Simulation summary

4H-cadmium diiodide (P6_3mc) by PBEsol+D3(BJ) => harmonic mean of the directional hole effective masses 0.721 m_0
rhombohedral Mg3 O5 Zn2 (R-3m), magnesium-site silver (site 1 of 2), 1/12 substitution by PBE => computed width of the largest electronic gap close to E_F 0.951 eV, computed HOMO-LUMO gap 0.000 eV
AuCuSn2 (P-3m1) by PBE => lowest optical phonon frequency at Γ (imaginary shown as negative) 77.35 1/cm
L12 PtNi3 (Pm-3m), neutral B interstitial, 32-atom cell by PBE => DOS within ~0.4 eV of E_F 1.457 states/eV per atom, spin polarisation near the Fermi level -47.94 %, total spin magnetic moment of the cell 16.14 μB, maximum site-projected spin moment 0.701 μB
monoclinic N6 Ti5 Zr1 (C2/m) by r2SCAN+rVV10 => formation energy -2.00 eV per atom
hexagonal indium mononitride, (11-20) surface plane, 7.1-Å-thick slab by r2SCAN+D3(BJ) => computed lowest direct bandgap 0.793 eV; vs observed: bulk InN (wurtzite, P63mc): band gap = 0.7 eV (298 K, approximate)
tetragonal zinc indium telluride (ZnIn2Te4) (I-42m) by PBE (remark: doubtful: it includes the strain energy of another functional's geometry) => formation energy -0.38 eV per atom
rhombohedral Ge2 Mg1 O6 Zn1 (R3) by GW (G₀W₀@PBE) => computed E_gap 5.07 eV
monoclinic As4 Nb1 Ta1 (Cm) by MACE-MPA-0 (machine-learned potential) => formation energy -0.51 eV per atom
orthorhombic magnesium ditantalate (MgTa2O6) (Pmn2_1), oxygen-site phosphorus (site 4 of 4), 1/24 substitution by r2SCAN+D3(BJ) => computed width of the largest electronic gap close to E_F 1.511 eV, computed HOMO-LUMO gap 0.964 eV; vs observed: MgTa2O6 (P42/mnm): optical gap = 4.28 eV (at an unstated temperature, from the absorption edge in transmission, on a single crystal)
rhombohedral hafnium nitride iodide (HfNI) (R-3m), two-dimensional (2D) nanosheet, 1-layer-thick film by PET-OMat-S+D3(BJ) (machine-learned potential) => cleaving energy 0.38 J/m2
Zn4Si3GeN8 (P1) by PET-MAD-S 1.6 (machine-learned potential) => formation energy -0.84 eV per atom
monoclinic Ge1 O6 Si2 (C2), neutral germanium vacancy, 36-atom host supercell by HSE06@PBE => computed width of the largest electronic gap close to E_F 3.687 eV, computed HOMO-LUMO gap 1.095 eV, total spin magnetic moment of the cell 4 μB, maximum site-projected spin moment 0.537 μB
Cs2CdS2O6 (R-3m) by LDA => C44 20.91 GPa, max. Γ phonon freq. (computed cell) 937.6 1/cm, Poisson's ratio (Voigt–Reuss–Hill average) 0.295, aggregate compressional wave velocity V_P 4.057 km/s, S-wave velocity of the polycrystalline material 2.187 km/s, Debye characteristic temperature from elastic data 284.4 K
rhombohedral Al2 As1 Bi1 (R3m), (11-20) surface plane, 6.4-Å-thick slab by PBE => WF 4.75 eV
PtNiSi2 (Pmn21), (100) surface, 10.6 Å film by WC => surface energy 1.96 J/m2
orthorhombic germanium(II) sulfide (Pnma), two-dimensional (2D) nanosheet, 3 layers thick by HSE06@PBE => computed lowest direct bandgap 1.984 eV; vs observed: bulk GeS (Pnma): smallest direct gap = 1.59 eV (single crystal, 295 K, photoreflectance)
trigonal tellurium (P3_221), substitutional selenium atom, 1/27 substitution by PBEsol => computed HOMO-LUMO gap 0.020 eV
pyrite-type osmium diselenide, selenium-site sulfur, 1/16 substitution by PBEsol => lattice parameter a 5.924 Å, average nearest-neighbor distance at the 4-coordinate dopant site 2.421 Å, volume change per atom -0.956 %
zinc blende gallium monoarsenide, (110) surface plane, 4.0-Å-thick slab by r²SCAN => computed lowest direct bandgap 2.105 eV; vs observed: bulk GaAs (zincblende, F-43m): band gap = 1.43 eV
hexagonal In1 O3 Sc1 (P6_3/mmc), neutral scandium vacancy, vs. pure elements, 30 atoms/cell by SevenNet-0+D3(BJ) (machine-learned potential) => defect formation enthalpy ΔH_f 14.00 eV
silicon(IV) oxide (SiO2), (001) thin film, approx. thickness 9 Å, Se instead of the outermost O by PBE => electron affinity (EA) 4.05 eV
trigonal Ag1 As2 La1 Zn1 (P3m1), (11-20) surface plane, 6.4-Å-thick slab by PET-MAD-S 1.6 (machine-learned potential) => surface energy 0.81 J/m2
tetragonal Mg1 O2 Zn1 (P4/mmm), (110) surface plane, 10.6-Å-thick slab by PBE+D3 => ionization potential (IP) 4.62 eV